First-principles data

tetragonal perovskite SrHfO$_{3}$, (001) in-plane biaxial strain of +3% | PBEsol (remark: doubtful: two programs disagree under PBEsol) | calculated direct gap E$_{g}$,dir: 4.038 eV [expt.: SrHfO3 (Pnma): band gap 6.1 eV (film, spectroscopic ellipsometry)]